Simulation summary

ZrFeSn2 (Cmmm)
functional: DFT (r2SCAN)
atomic volume: 19.9 Å³/atom

Au2O3 (P-1), no spin
functional: DFT (r2SCAN)
atomic volume: 13.2 Å³/atom
experimental value: Au2O3 (Fdd2): volume = 12.95 Å³/atom (diffraction)